Relaxed structures from a DFT study of Cu on Nb's site in LiNbO3 (R3c)

They can include metastable forms and reference structures, such as a clean host or a free molecule. Learned potentials proposed many of the starting structures, and made any amorphous part.

A periodic cell (CuLi38Nb37O114, charge +4, atomic moments summing to 1.8 μB), relaxed in r2SCAN with forces of up to 0.13 eV/Å left:
190
Lattice="7.7065 10.3818 4.6279 12.8441 -1.4831 -4.6279 -5.1376 11.8649 -4.6279" pbc="T T T"
O 8.59 8.931 -7.931
O 6.183 10.422 -7.853
O 8.448 11.755 -7.852
Li 10.316 8.813 -6.983
Li 5.062 8.922 -7.019
Cu 7.735 10.375 -6.973
Li 7.743 13.44 -7.027
Nb 10.274 5.942 -6.23
Nb 2.575 10.375 -6.229
Nb 10.241 14.824 -6.229
O 4.563 7.553 -5.362
O 9.573 7.556 -5.375
O 11.767 9.053 -5.356
O 7.019 9.371 -5.418
O 4.313 10.2 -5.384
O 8.965 10.434 -5.433
O 9.18 13.408 -5.385
O 11.918 14.627 -5.35
O 12.141 3.038 -5.343
O 9.286 4.593 -5.332
O 6.844 5.747 -5.325
O 11.932 5.777 -5.321
O 1.606 9.027 -5.321
O -0.873 10.221 -5.344
O 1.899 11.917 -5.344
O 12.14 11.939 -5.324
O 4.121 13.443 -5.33
O 6.818 14.509 -5.345
O 9.573 16.336 -5.311
O 11.852 17.884 -5.343
Li 12.789 16.268 -4.673
Li 10.277 3.027 -4.645
Li 2.591 7.392 -4.642
Li 12.922 7.395 -4.632
O 7.86 10.147 -4.637
Li 0.042 11.841 -4.647
Li 7.682 16.375 -4.613
Li 7.797 7.276 -4.495
Li 4.93 11.858 -4.459
Li 10.292 11.963 -4.527
Nb 10.232 0.093 -4.014
Nb -2.505 13.335 -4.001
Nb 15.38 17.684 -3.998
Nb 7.718 4.412 -3.899
Nb 12.818 4.46 -3.899
Nb 10.392 8.76 -3.865
Nb 0.014 8.915 -3.893
Nb 5.021 8.915 -3.88
Nb 2.523 13.349 -3.908
Nb 12.85 13.372 -3.91
Nb 10.289 17.781 -3.888
Nb 7.801 13.505 -3.829
O 6.185 7.606 -3.113
O 10.905 10.431 -3.101
O 5.813 10.463 -3.086
O 8.703 12.006 -3.071
O 6.069 13.116 -3.128
O 8.641 -0.196 -3.038
O 5.812 1.539 -3.042
O 11.005 1.464 -2.981
O 8.721 3.043 -3.03
O 3.556 3.091 -3.032
O 13.839 3.105 -3.036
O 11.164 4.227 -3.004
O 6.031 4.264 -3.021
O 3.259 6.029 -3.048
O 8.391 5.952 -3.02
O 13.537 5.981 -3.017
O 11.284 7.439 -2.983
O 0.99 7.55 -3.012
O -1.667 8.708 -3.024
O 8.671 8.658 -3.013
O 13.719 8.697 -3.043
O 3.426 8.767 -2.99
O 16.1 10.436 -3.034
O 0.646 10.477 -3.019
O -1.699 11.991 -2.961
O 3.532 12 -3.029
O 13.833 11.996 -3.022
O 0.835 13.174 -3.035
O 11.179 13.186 -3.032
O 16.314 13.163 -3.05
O -1.944 14.854 -3.024
O 3.248 14.883 -3.035
O 8.496 14.944 -2.959
O 13.54 14.934 -3.046
O 0.993 16.432 -3.045
O 6.178 16.421 -3.044
O 16.404 16.419 -3.033
O 11.312 16.457 -3.002
O 3.471 17.614 -3.031
O 8.613 17.633 -3.009
O 13.811 17.723 -2.962
O 10.954 19.335 -3.024
Li 7.686 1.463 -2.291
Li -0.017 5.945 -2.298
Li 15.431 5.907 -2.307
Li 5.147 5.966 -2.322
Li 12.819 10.367 -2.316
Li 5.164 14.81 -2.325
Li 15.443 14.809 -2.29
Li -0.03 14.861 -2.297
Li 7.724 19.309 -2.292
Li 10.263 5.863 -2.221
Li 2.528 10.414 -2.235
Li 7.71 10.392 -2.248
Li 10.355 14.856 -2.205
Nb 10.252 2.926 -1.579
Nb -0.017 2.995 -1.616
Nb 5.138 2.994 -1.623
Nb 2.543 7.379 -1.571
Nb 7.7 7.409 -1.585
Nb 12.908 7.394 -1.555
Nb 17.973 7.382 -1.608
Nb -0.008 11.905 -1.588
Nb 5.153 11.866 -1.601
Nb 10.272 11.861 -1.6
Nb 15.376 11.858 -1.635
Nb 2.591 16.273 -1.629
Nb 12.892 16.312 -1.587
Nb 5.169 20.768 -1.612
Nb 7.701 16.379 -1.55
O 1.895 0.08 -0.796
O 19.521 10.513 -0.809
O 11.96 11.661 -0.752
O 4.485 13.431 -0.761
O 1.682 20.535 -0.789
O 4.143 1.586 -0.705
O 1.65 2.806 -0.71
O 6.799 2.779 -0.722
O 4.428 4.485 -0.711
O 9.623 4.465 -0.692
O 1.556 6.039 -0.704
O 6.687 6.044 -0.747
O 11.865 6.048 -0.706
O 4.236 7.223 -0.728
O 9.377 7.201 -0.708
O 14.567 7.23 -0.697
O 12.179 8.942 -0.73
O 17.306 8.918 -0.685
O 1.896 8.961 -0.719
O 7.022 8.955 -0.731
O 4.139 10.527 -0.72
O 9.279 10.503 -0.739
O 14.446 10.495 -0.718
O 1.635 11.691 -0.696
O 6.823 11.686 -0.736
O 17.1 11.71 -0.723
O 9.625 13.418 -0.719
O 14.745 13.403 -0.725
O 1.572 14.956 -0.72
O 6.731 14.975 -0.726
O 11.877 14.998 -0.697
O 4.25 16.151 -0.729
O 9.393 16.156 -0.7
O 1.868 17.84 -0.734
O 7.012 17.9 -0.694
O 4.179 19.393 -0.713
Li 2.534 4.446 0.036
Li 7.697 4.457 0.003
Li 5.138 8.892 0.007
Li 10.274 8.899 -0.004
Li 15.43 8.885 0.04
Li 2.597 13.345 -0.001
Li 7.709 13.346 0.014
Li 12.832 13.337 0.008
Li 5.157 17.806 0.046
Nb 5.122 5.917 0.711
Nb 10.292 5.93 0.737
Nb 2.571 10.365 0.727
Nb 7.707 10.381 0.72
Nb 12.855 10.377 0.708
Nb 5.142 14.849 0.704
Nb 10.268 14.848 0.729
O 3.452 5.715 1.621
O 5.8 7.46 1.571
O 10.979 7.468 1.602
O 3.555 9.006 1.596
O 8.711 9.017 1.583
O 13.865 9.029 1.607
O 6.032 10.189 1.591
O 11.178 10.189 1.569
O 8.385 11.931 1.579
O 6.139 13.489 1.56
O 8.597 14.678 1.597
O 5.811 16.393 1.612
Li 5.165 11.867 2.237
Li 7.695 7.424 2.261
Li 10.259 11.853 2.253
Li 7.69 10.368 4.318

A periodic cell (CuLi38Nb37O114, charge -3, atomic moments summing to 1 μB), relaxed in r2SCAN:
190
Lattice="7.7065 10.3818 4.6279 12.8441 -1.4831 -4.6279 -5.1376 11.8649 -4.6279" pbc="T T T"
Li 7.74 10.409 -9.073
O 8.639 11.79 -7.767
O 8.379 8.953 -7.646
O 6.148 10.542 -7.61
Li 5.25 8.927 -6.885
Li 10.198 8.998 -6.904
Li 7.685 13.244 -6.908
Cu 7.721 10.384 -6.302
Nb 10.269 5.939 -6.244
Nb 2.576 10.378 -6.24
Nb 10.284 14.827 -6.245
O 12.163 3.016 -5.376
O 9.274 4.559 -5.378
O 6.787 5.748 -5.376
O 11.943 5.754 -5.373
O 1.566 9.023 -5.375
O 11.87 9.012 -5.361
O -0.898 10.204 -5.377
O 1.883 11.933 -5.379
O 12.167 11.913 -5.381
O 4.161 13.483 -5.38
O 6.813 14.692 -5.36
O 11.97 14.662 -5.372
O 9.602 16.38 -5.379
O 11.861 17.929 -5.373
O 4.377 7.422 -5.341
O 9.587 7.435 -5.327
O 6.589 8.888 -5.311
O 4.209 10.211 -5.321
O 9.398 10.162 -5.329
O 7.065 11.985 -5.336
O 9.325 13.493 -5.331
Li 7.686 7.423 -4.661
Li 5.189 11.845 -4.69
Li 10.246 11.836 -4.688
Li 10.283 2.964 -4.618
Li 2.561 7.438 -4.595
Li 12.804 7.425 -4.603
Li 0.001 11.857 -4.621
Li 7.724 16.288 -4.608
Li 12.847 16.323 -4.61
Nb 12.897 4.456 -3.957
Nb -0.025 8.851 -3.952
Nb 5.275 8.888 -3.991
Nb 10.182 9.014 -4.003
Nb 7.648 13.22 -4.003
Nb 10.246 17.835 -3.955
Nb 10.311 -0.03 -3.885
Nb 7.706 4.458 -3.943
Nb 2.586 13.345 -3.941
Nb 12.836 13.339 -3.936
Nb -2.564 13.378 -3.92
Nb 15.423 17.838 -3.884
O 5.843 1.545 -3.061
O 10.958 1.56 -3.056
O 3.573 3.076 -3.065
O 8.692 3.096 -3.065
O 13.854 3.085 -3.055
O 6.027 4.277 -3.065
O 11.189 4.275 -3.073
O 13.54 5.996 -3.058
O 0.968 7.515 -3.055
O 11.302 7.572 -3.059
O -1.7 8.719 -3.058
O 3.423 8.656 -3.055
O 0.671 10.415 -3.07
O 16.106 10.449 -3.055
O -1.561 11.987 -3.05
O 13.834 11.98 -3.061
O 0.909 13.172 -3.068
O 16.297 13.177 -3.052
O -1.84 14.929 -3.062
O 3.258 14.89 -3.061
O 8.348 14.916 -3.064
O 13.521 14.876 -3.063
O 16.401 16.424 -3.051
O 11.252 16.45 -3.076
O 8.591 17.637 -3.059
O 10.968 19.351 -3.056
O 8.598 -0.177 -3.048
O 3.251 5.943 -3.019
O 8.391 5.986 -3.048
O 6.109 7.49 -2.97
O 8.58 8.715 -3.019
O 13.759 8.75 -3.031
O 5.824 10.445 -3.021
O 10.978 10.455 -3.024
O 3.551 11.98 -3.045
O 8.706 11.981 -3.019
O 6.004 13.18 -3.022
O 11.168 13.176 -3.046
O 0.991 16.426 -3.045
O 6.095 16.445 -3.036
O 3.452 17.622 -3.05
O 13.72 17.611 -3.049
Li 10.291 5.968 -2.36
Li 2.579 10.349 -2.355
Li 10.236 14.829 -2.359
Li 7.725 1.486 -2.318
Li 0.017 5.926 -2.302
Li 5.133 5.918 -2.288
Li 15.402 5.958 -2.302
Li 7.702 10.382 -2.312
Li 12.842 10.391 -2.304
Li 0.014 14.821 -2.311
Li 5.13 14.825 -2.303
Li 15.395 14.837 -2.317
Li 7.696 19.266 -2.301
Nb 12.765 7.428 -1.66
Nb 2.617 7.485 -1.656
Nb 7.732 16.238 -1.662
Nb 0.015 2.961 -1.608
Nb 5.151 2.968 -1.622
Nb 10.302 2.992 -1.632
Nb 7.693 7.411 -1.608
Nb 17.992 7.424 -1.606
Nb -0.003 11.838 -1.638
Nb 5.14 11.859 -1.62
Nb 10.277 11.86 -1.615
Nb 15.426 11.866 -1.61
Nb 2.562 16.323 -1.606
Nb 12.803 16.326 -1.625
Nb 5.131 20.768 -1.609
O 4.178 1.598 -0.772
O 1.716 2.816 -0.784
O 1.563 6.075 -0.757
O 14.499 7.231 -0.757
O 11.838 14.927 -0.755
O 7.039 17.841 -0.758
O 1.901 0.065 -0.74
O 6.829 2.801 -0.748
O 4.469 4.516 -0.74
O 9.581 4.52 -0.748
O 6.734 6.035 -0.706
O 11.846 6.044 -0.733
O 4.251 7.237 -0.713
O 9.384 7.244 -0.737
O 1.87 8.965 -0.72
O 7.019 8.953 -0.713
O 12.156 8.969 -0.724
O 17.308 8.965 -0.724
O 4.148 10.494 -0.737
O 9.286 10.498 -0.722
O 14.419 10.502 -0.739
O 19.567 10.506 -0.724
O 1.685 11.687 -0.75
O 6.813 11.687 -0.722
O 11.958 11.7 -0.728
O 17.087 11.698 -0.742
O 4.441 13.397 -0.726
O 9.578 13.397 -0.738
O 14.717 13.403 -0.745
O 1.583 14.941 -0.743
O 6.705 14.94 -0.727
O 4.246 16.13 -0.737
O 9.39 16.133 -0.733
O 1.879 17.85 -0.742
O 4.137 19.404 -0.732
O 1.678 20.597 -0.716
Li 7.714 4.442 0.014
Li 2.584 4.485 -0.024
Li 5.135 8.903 0.012
Li 10.275 8.898 0.005
Li 15.401 8.901 -0.01
Li 2.562 13.345 0.001
Li 7.705 13.346 0.006
Li 12.844 13.353 -0.002
Li 5.141 17.782 -0.015
Nb 5.143 5.937 0.71
Nb 10.267 5.935 0.694
Nb 2.566 10.39 0.695
Nb 7.707 10.38 0.705
Nb 12.846 10.384 0.702
Nb 5.137 14.823 0.703
Nb 10.278 14.823 0.693
O 3.469 5.787 1.576
O 5.839 7.478 1.588
O 10.951 7.48 1.57
O 3.573 9.033 1.577
O 8.691 9.012 1.583
O 13.824 9.016 1.572
O 6.03 10.217 1.587
O 11.165 10.212 1.576
O 8.4 11.916 1.58
O 6.127 13.458 1.582
O 8.589 14.64 1.558
O 5.828 16.358 1.573
Li 7.711 7.406 2.348
Li 5.134 11.875 2.346
Li 10.293 11.873 2.325

A periodic cell (CuLi38Nb37O114, charge -1, atomic moments summing to 2.7 μB), relaxed in r2SCAN with forces of up to 0.10 eV/Å left:
190
Lattice="7.7065 10.3818 4.6279 12.8441 -1.4831 -4.6279 -5.1376 11.8649 -4.6279" pbc="T T T"
Li 7.701 10.38 -9.142
O 8.384 8.935 -7.64
O 6.141 10.496 -7.641
O 8.597 11.675 -7.611
Li 7.756 13.375 -7.019
Li 5.219 8.909 -6.898
Li 10.227 8.942 -6.901
Cu 7.713 10.308 -6.359
Nb 10.277 14.83 -6.252
Nb 10.271 5.92 -6.242
Nb 2.565 10.379 -6.236
O 12.162 3.013 -5.373
O 9.287 4.546 -5.37
O 6.812 5.738 -5.37
O 11.958 5.746 -5.377
O 4.45 7.456 -5.366
O 1.554 9.016 -5.375
O 6.677 8.983 -5.364
O 11.869 9.016 -5.367
O 9.385 10.133 -5.359
O -0.901 10.208 -5.362
O 1.871 11.925 -5.369
O 12.151 11.918 -5.369
O 4.143 13.461 -5.378
O 9.254 13.458 -5.388
O 6.819 14.561 -5.39
O 11.945 14.648 -5.368
O 9.578 16.354 -5.365
O 11.846 17.914 -5.374
O 9.592 7.422 -5.332
O 4.21 10.209 -5.338
O 6.984 11.74 -5.282
Li 7.704 7.441 -4.672
Li 10.213 11.822 -4.708
Li 10.285 2.95 -4.63
Li 2.592 7.444 -4.61
Li 12.822 7.424 -4.618
Li 5.08 11.844 -4.613
Li -0.012 11.872 -4.617
Li 7.694 16.313 -4.641
Li 12.842 16.312 -4.621
Nb 12.875 4.466 -3.96
Nb 5.259 8.904 -3.993
Nb 10.197 8.982 -3.992
Nb 10.294 -0.046 -3.893
Nb 7.702 4.449 -3.934
Nb -0.005 8.904 -3.915
Nb -2.613 13.33 -3.881
Nb 2.562 13.349 -3.931
Nb 12.833 13.332 -3.926
Nb 7.739 13.383 -3.915
Nb 10.255 17.82 -3.944
Nb 15.419 17.811 -3.9
O 8.713 3.073 -3.061
O 13.86 3.091 -3.079
O 6.036 4.262 -3.057
O 11.2 4.254 -3.054
O 13.538 5.995 -3.064
O 0.988 7.541 -3.061
O 11.296 7.567 -3.067
O 3.494 8.683 -3.065
O 0.696 10.444 -3.053
O 16.107 10.442 -3.056
O 5.849 10.462 -3.058
O 3.574 11.989 -3.062
O 8.685 11.972 -3.068
O 13.83 11.98 -3.052
O 0.894 13.173 -3.053
O 6.049 13.176 -3.065
O 11.156 13.182 -3.05
O 16.309 13.165 -3.057
O 3.256 14.883 -3.057
O 13.522 14.877 -3.061
O 6.145 16.423 -3.063
O 11.257 16.445 -3.062
O 16.411 16.412 -3.058
O 3.467 17.608 -3.052
O 13.73 17.603 -3.058
O 10.957 19.339 -3.051
O 8.591 -0.185 -3.049
O 5.82 1.537 -3.049
O 10.985 1.515 -3.044
O 3.562 3.078 -3.049
O 3.258 5.965 -3.046
O 8.4 5.967 -3.035
O 6.144 7.509 -3.032
O -1.684 8.732 -3.041
O 8.593 8.705 -3.017
O 13.756 8.741 -3.041
O 10.963 10.46 -3.043
O -1.57 11.977 -3.047
O -1.886 14.881 -3.043
O 8.42 14.896 -3.042
O 0.992 16.424 -3.047
O 8.59 17.622 -3.044
Li 7.702 1.475 -2.319
Li 0.022 5.933 -2.312
Li 5.145 5.922 -2.308
Li 15.402 5.946 -2.307
Li 10.299 5.953 -2.348
Li 2.605 10.361 -2.347
Li 7.715 10.378 -2.315
Li 12.839 10.384 -2.311
Li -0.004 14.822 -2.31
Li 5.141 14.83 -2.317
Li 10.292 14.843 -2.298
Li 15.407 14.82 -2.319
Li 7.703 19.286 -2.305
Nb 12.78 7.427 -1.654
Nb 2.616 7.459 -1.651
Nb 5.128 2.949 -1.603
Nb -0.004 2.952 -1.608
Nb 10.265 2.954 -1.642
Nb 7.702 7.403 -1.605
Nb 17.989 7.407 -1.61
Nb 0.008 11.857 -1.609
Nb 5.149 11.864 -1.619
Nb 10.286 11.86 -1.621
Nb 15.429 11.853 -1.607
Nb 2.565 16.31 -1.606
Nb 7.706 16.335 -1.599
Nb 12.831 16.31 -1.625
Nb 5.129 20.768 -1.604
O 1.584 6.079 -0.762
O 4.463 13.41 -0.751
O 11.843 14.938 -0.75
O 1.873 0.051 -0.714
O 4.143 1.601 -0.733
O 1.666 2.771 -0.718
O 6.819 2.787 -0.741
O 4.455 4.503 -0.732
O 9.612 4.48 -0.731
O 6.721 6.034 -0.721
O 11.84 6.045 -0.747
O 4.259 7.234 -0.724
O 9.386 7.222 -0.727
O 14.491 7.219 -0.748
O 7.024 8.947 -0.724
O 17.304 8.949 -0.727
O 1.895 8.972 -0.743
O 12.149 8.968 -0.732
O 4.164 10.505 -0.743
O 9.282 10.503 -0.738
O 14.413 10.501 -0.737
O 19.558 10.489 -0.728
O 1.69 11.696 -0.739
O 6.822 11.688 -0.732
O 11.947 11.698 -0.728
O 17.09 11.681 -0.732
O 9.586 13.406 -0.75
O 14.731 13.395 -0.743
O 1.576 14.942 -0.737
O 6.725 14.95 -0.743
O 4.25 16.131 -0.74
O 9.379 16.151 -0.726
O 1.885 17.843 -0.742
O 6.998 17.859 -0.73
O 4.14 19.399 -0.73
O 1.676 20.58 -0.725
Li 7.714 4.438 0.009
Li 2.566 4.456 -0.014
Li 5.143 8.898 0.007
Li 10.269 8.896 0.002
Li 15.396 8.891 -0.012
Li 2.576 13.349 0.005
Li 7.714 13.347 0.006
Li 12.851 13.349 0.006
Li 5.121 17.793 0.015
Nb 5.142 5.925 0.703
Nb 10.281 5.93 0.7
Nb 2.57 10.381 0.697
Nb 7.71 10.379 0.704
Nb 12.84 10.375 0.705
Nb 5.143 14.825 0.697
Nb 10.275 14.82 0.699
O 3.466 5.756 1.588
O 5.83 7.465 1.586
O 10.96 7.465 1.585
O 3.571 9.022 1.572
O 8.7 9.011 1.578
O 13.822 9.013 1.57
O 6.034 10.203 1.582
O 11.162 10.204 1.587
O 8.401 11.915 1.581
O 6.13 13.456 1.574
O 8.6 14.639 1.576
O 5.838 16.359 1.564
Li 7.713 7.402 2.331
Li 5.137 11.861 2.333
Li 10.279 11.864 2.342

A periodic cell (CuLi38Nb37O114, charge +1, atomic moments summing to 2.8 μB), relaxed in r2SCAN with forces of up to 0.22 eV/Å left:
190
Lattice="7.7065 10.3818 4.6279 12.8441 -1.4831 -4.6279 -5.1376 11.8649 -4.6279" pbc="T T T"
O 8.486 8.885 -7.805
O 6.052 10.444 -7.716
O 8.518 11.637 -7.689
Li 7.746 13.364 -7.079
Li 10.3 8.837 -7.046
Li 5.131 8.898 -6.922
Cu 7.627 10.163 -6.692
Nb 10.254 5.948 -6.243
Nb 2.554 10.394 -6.236
Nb 10.262 14.83 -6.246
O 12.149 3.029 -5.36
O 9.289 4.588 -5.35
O 4.459 7.482 -5.378
O 9.576 7.548 -5.393
O 1.559 9.024 -5.358
O 6.69 8.984 -5.435
O 11.705 9.102 -5.372
O -0.905 10.208 -5.353
O 4.224 10.236 -5.356
O 4.119 13.44 -5.356
O 9.217 13.431 -5.368
O 6.812 14.503 -5.366
O 11.92 14.642 -5.356
O 9.567 16.351 -5.35
O 11.832 17.906 -5.362
O 6.83 5.757 -5.349
O 11.927 5.779 -5.348
O 1.852 11.923 -5.348
O 12.136 11.945 -5.349
O 9.022 10.522 -5.221
O 7.773 11.008 -4.967
Li 10.271 2.971 -4.628
Li 2.581 7.434 -4.614
Li 12.85 7.434 -4.647
Li 7.714 7.461 -4.65
Li -0.044 11.872 -4.623
Li 7.682 16.325 -4.641
Li 12.827 16.307 -4.631
Li 4.934 11.856 -4.481
Li 10.335 11.976 -4.523
Nb 5.174 8.901 -3.963
Nb 15.4 17.751 -3.956
Nb 10.253 -0.025 -3.933
Nb 7.701 4.449 -3.911
Nb 12.835 4.462 -3.935
Nb 10.291 8.822 -3.872
Nb 0.009 8.915 -3.915
Nb -2.652 13.323 -3.906
Nb 2.522 13.357 -3.924
Nb 12.863 13.354 -3.91
Nb 7.806 13.452 -3.862
Nb 10.287 17.784 -3.901
O 6.067 13.095 -3.152
O 8.569 -0.176 -3.057
O 13.831 3.096 -3.058
O 6.141 7.535 -3.055
O -1.676 8.706 -3.051
O 3.481 8.711 -3.072
O 8.578 8.729 -3.066
O 13.702 8.705 -3.064
O 10.915 10.436 -3.07
O 16.085 10.434 -3.058
O 5.802 10.452 -3.061
O 16.31 13.16 -3.059
O 3.246 14.883 -3.056
O 0.983 16.427 -3.052
O 6.16 16.415 -3.065
O 16.405 16.402 -3.056
O 3.464 17.601 -3.062
O 5.811 1.537 -3.037
O 10.977 1.486 -3.024
O 3.559 3.085 -3.034
O 8.713 3.07 -3.047
O 11.179 4.241 -3.028
O 6.036 4.265 -3.042
O 3.263 5.996 -3.038
O 8.404 5.979 -3.035
O 13.518 5.996 -3.039
O 0.99 7.544 -3.05
O 11.235 7.495 -3.014
O 0.657 10.454 -3.019
O -1.627 11.978 -3.033
O 3.534 12.003 -3.043
O 13.835 11.982 -3.046
O 8.732 12.067 -2.952
O 0.845 13.181 -3.035
O 11.187 13.177 -3.032
O -1.944 14.863 -3.028
O 8.46 14.93 -3.005
O 13.546 14.9 -3.049
O 11.276 16.421 -3.041
O 8.6 17.622 -3.03
O 13.739 17.623 -3.049
O 10.953 19.327 -3.03
Li 7.685 1.482 -2.314
Li -0.002 5.943 -2.302
Li 5.143 5.932 -2.309
Li 10.269 5.878 -2.268
Li 15.411 5.917 -2.306
Li 2.567 10.379 -2.317
Li 7.708 10.401 -2.341
Li 12.836 10.376 -2.315
Li -0.039 14.848 -2.308
Li 5.152 14.812 -2.339
Li 15.425 14.815 -2.299
Li 7.707 19.296 -2.309
Li 10.335 14.84 -2.242
Nb 5.106 2.949 -1.595
Nb 10.258 2.918 -1.62
Nb -0.025 2.966 -1.616
Nb 2.582 7.426 -1.622
Nb 7.698 7.41 -1.611
Nb 12.879 7.407 -1.582
Nb 17.967 7.403 -1.617
Nb -0.03 11.903 -1.611
Nb 5.145 11.857 -1.611
Nb 10.288 11.86 -1.573
Nb 15.413 11.855 -1.605
Nb 2.574 16.297 -1.62
Nb 12.866 16.313 -1.602
Nb 7.698 16.368 -1.569
Nb 5.131 20.746 -1.615
O 1.874 0.053 -0.755
O 1.886 8.976 -0.755
O 19.534 10.496 -0.752
O 4.476 13.424 -0.776
O 1.865 17.84 -0.763
O 4.142 19.364 -0.779
O 1.659 20.566 -0.758
O 4.12 1.606 -0.714
O 1.643 2.779 -0.718
O 6.805 2.786 -0.733
O 4.439 4.507 -0.727
O 9.627 4.466 -0.725
O 11.858 6.046 -0.736
O 1.567 6.075 -0.738
O 6.708 6.051 -0.73
O 4.242 7.238 -0.725
O 9.38 7.215 -0.734
O 14.537 7.24 -0.716
O 12.156 8.95 -0.745
O 17.276 8.949 -0.75
O 7.025 8.956 -0.74
O 4.136 10.518 -0.731
O 9.299 10.493 -0.717
O 14.427 10.491 -0.735
O 1.622 11.685 -0.719
O 6.819 11.689 -0.742
O 11.987 11.684 -0.74
O 17.09 11.69 -0.733
O 9.615 13.412 -0.705
O 14.741 13.406 -0.735
O 1.571 14.945 -0.736
O 6.726 14.957 -0.746
O 11.858 14.963 -0.725
O 4.246 16.143 -0.736
O 9.378 16.156 -0.708
O 6.987 17.882 -0.721
Li 2.545 4.444 0.001
Li 7.711 4.447 -0.006
Li 5.136 8.898 0.001
Li 10.275 8.883 0.011
Li 15.411 8.899 0.02
Li 2.579 13.341 0.001
Li 7.713 13.351 0.012
Li 12.854 13.352 0.014
Li 5.127 17.803 0.02
Nb 5.13 5.919 0.702
Nb 10.283 5.925 0.706
Nb 2.552 10.371 0.705
Nb 7.7 10.375 0.704
Nb 12.842 10.379 0.707
Nb 5.137 14.841 0.697
Nb 10.272 14.837 0.724
O 3.45 5.729 1.602
O 5.801 7.464 1.576
O 10.967 7.466 1.572
O 3.538 9.011 1.574
O 8.693 9.012 1.573
O 13.833 9.01 1.574
O 6.019 10.192 1.573
O 11.165 10.192 1.572
O 8.38 11.919 1.581
O 6.128 13.467 1.562
O 8.596 14.659 1.591
O 5.817 16.374 1.596
Li 7.7 7.405 2.295
Li 10.263 11.849 2.33
Li 5.132 11.858 2.306
Li 7.697 10.365 4.54
